DFT results

Compound & Symmetry & Case & experimental value & Functional & Remark & Result \\
\hline
Ge$_{3}$Si$_{3}$N$_{8}$ & R3 & (0001) in-plane biaxial strain of +1% & - & PBE+D3(BJ) & - & electron band mass 0.32 mₑ \\
MgGeTi2O6 & R3 & - & - & DFT-PBEsol & doubtful: it includes the strain energy of another functional's geometry & formation energy per atom -2.64 eV per atom \\
Mo$_{3}$GeSi$_{5}$ & Cm & - & - & PET-OMat-S (machine-learned potential) & - & formation energy per atom -0.41 eV per atom \\
CsCl-type RhAl & - & - & - & DFT-PBEsol & - & average volume per atom 13.1 A^3/atom \\
Pt4AgAuIn2 & P4/mmm & - & - & revTPSS & doubtful: it includes the strain energy of another functional's geometry & formation energy per atom -0.33 eV per atom \\
SrTiO$_{3}$ & R3m & - & SrTiO3 (Pm-3m): volume = 11.85 Å³/atom (diffraction) & DFT-PBEsol & - & average volume per atom 11.8 A^3/atom \\
Mg$_{2}$STe & P3m1 & - & - & HSE06+D3(BJ) & - & calculated direct band gap 2.350 eV \\
Ga$_{8}$As$_{5}$Sb$_{3}$ & Cm & under uniaxial strain of +1.5% in the [001] direction & - & DFT-PBE & - & distance from arsenic to the furthest atom in its first coordination sphere 2.574 Å; mean transverse normal strain -0.321 % \\
B$_{2}$O$_{3}$ & R$\bar{3}$c & (0001) in-plane biaxial strain of +3% & unstrained B2O3 (amorphous): optical gap = 7.2 eV & DFT (LDA) & - & calculated E$_{gap}$ 4.02 eV \\
NiAlF5 & C2/m & -1.6% biaxial strain in the (001) plane & - & DFT-PBEsol & - & maximum local spin moment 1.692 μB; average in-plane stress (tensile positive) -5.121 GPa \\
K$_{3}$NaSe$_{2}$O$_{8}$ & P$\bar{3}$m1 & cell parameters taken from K$_{3}$NaS$_{2}$O$_{8}$ & - & HSE06@PBE & - & calculated E$_{gap}$ 6.19 eV \\
ScAgSe$_{2}$ & P2$_{1}$2$_{1}$2$_{1}$ & - & - & DFT-HSE06 & - & calculated E$_{gap}$ 1.70 eV \\